1. Al2B2N3P (Pmm2): rev-vdW-DF2 electron effective mass 0.36 m_0
2. RhPd (R-3m), +2.25% (0001) biaxial strain, out-of-plane dimension fixed: PET-MAD-S 1.6 (machine-learned potential) strain energy E_s 21.35 meV/atom, half-trace of the in-plane stress tensor (compression negative) 10.10 GPa
3. Ag2Se (Pn-3m), at 1.5 GPa: PBEsol+D3(BJ) calculated minimum direct band gap 1.587 eV [measured: Ag2Se (P212121) at ambient pressure: band gap = 0.2 eV (polycrystal)]
4. ordered GeZr0.5Ti0.5O3 (I4mm): DFT-PBE electron effective mass 0.43 m_0